compound & space group & system & theory & V/N [Å^3/atom] & measured \\
\hline
sodium yttrium sulfide & P-3m1 & - & r²SCAN & 23.1 & NaYS2 (R-3m): volume = 22.49 Å³/atom (302 K, diffraction) \\
ordered Ga$_{0.5}$Al$_{0.5}$N & R-3m & +1.5% [0001] uniaxial strain & PBEsol & 9.0 & - \\
ZrCuAl & P-6m2 & - & HSE06 & 16.9 & - \\
Mg$_2$AuIn & Fm-3m & - & MACE-MPA-0 (machine-learned potential) & 20.1 & - \\